First-principles data

| Crystal | Symmetry | System | Method | Remark | Result | measured |
|---|---|---|---|---|---|---|
| SnPbGe2 | P-4m2, tetragonal | - | DFT-r2SCAN | - | electronic density of states near the Fermi level (within about 0.2 eV) 0.074 states/eV per atom | - |
| Al2WO6 | P-31m | -3.6% biaxial strain in the (0001) plane | DFT-r2SCAN | - | out-of-plane strain ε_⊥ for the (0001) orientation 2.807 % | - |
| ZrAgCu | I4mm, tetragonal | - | DFT-r2SCAN | without LO-TO splitting | top zone-centre optical mode 209 cm-1 | - |
| CsSrCO3F | P-6m2, hexagonal | - | SevenNet-l3i5 (machine-learned potential) | - | stiffness matrix element C44 16.17 GPa; Hill-averaged Poisson ratio 0.302; polycrystalline longitudinal sound velocity 4.208 km/s; transverse wave speed c_T in a polycrystalline solid 2.240 km/s; elastic Debye temperature θ_D 283.1 K | - |
| Zr3RhGa3Ge2 | P-62m, hexagonal | - | PBEsol+DMFT | - | highest long-lived on-site d-electron moment in the paramagnetic (PM) phase 0.067 μB; max. instantaneous d moment 1.183 μB; quasiparticle mass enhancement factor m*/m_b 1.008 | - |
| F | R-3m, rhombohedral | - | HSE06+D3 | doubtful: two programs disagree under rVV10 | V/N 15.8 Å³ per atom | - |
| NiCo2Pd | P4mm, tetragonal | - | DFT-r2SCAN | - | polycrystalline longitudinal sound velocity 5.755 km/s; transverse wave speed c_T in a polycrystalline solid 3.033 km/s; elastic Debye temperature θ_D 442.9 K | - |
| CdZn3S3Te | P3m1, trigonal | under 2 GPa | DFT-PBEsol | - | V/N 22.0 Å³ per atom | - |
| hexagonal ZnTe | P63mc, hexagonal | -1.2% equibiaxial strain in (10-10) | vdW-DF3-opt1 | - | V/N 27.8 Å³ per atom | unstrained ZnTe (P63mc): volume 27.59 Å³/atom (diffraction) |
| YAgTe2 | P-3m1, trigonal | - | DFT-PBEsol | - | stiffness matrix element C33 97.83 GPa; stiffness matrix element C44 23.33 GPa; Hill-averaged Poisson ratio 0.326; polycrystalline longitudinal sound velocity 3.586 km/s; transverse wave speed c_T in a polycrystalline solid 1.822 km/s; elastic Debye temperature θ_D 202.0 K | - |
| L21 TaFe2Ga | - | - | DFT-PBEsol | - | electronic density of states near the Fermi level (within about 0.2 eV) 0.184 states/eV per atom; average band velocity magnitude at E_F 1.804 10⁵ m/s | - |
| Mn3Pt | Pm-3m, cubic | +3% equibiaxial strain in (110) | PBEsol+SOC | doubtful | net spin moment 0.55 μB/atom | - |
| Sc2Co | I4/mcm, tetragonal | - | DFT-r2SCAN | - | electronic density of states near the Fermi level (within about 0.2 eV) 1.111 states/eV per atom | - |
| ordered Mg0.5Zn0.5O | P-6m2, hexagonal | - | HSE06@PBE | - | calculated direct band gap 3.845 eV | Mg0.5Zn0.5O (alloy, P63mc): band gap 4.5 eV (film) |
| TaVPt2Al2 | P-4m2 | - | vdW-DF3-opt2 | - | calculated bandgap energy 0.00 eV | - |
| Ag3PdAuSn | P1, triclinic | - | DFT-PBEsol | - | electronic density of states near the Fermi level (within about 0.4 eV) 0.322 states/eV per atom; polycrystalline shear modulus in the Voigt-Reuss-Hill approximation 26.61 GPa; VRH-averaged elastic modulus E 74.73 GPa; frequency of the highest optical mode at Γ in the computed cell 168.4 cm-1; Hill-averaged Poisson ratio 0.404; polycrystalline longitudinal sound velocity 3.694 km/s | - |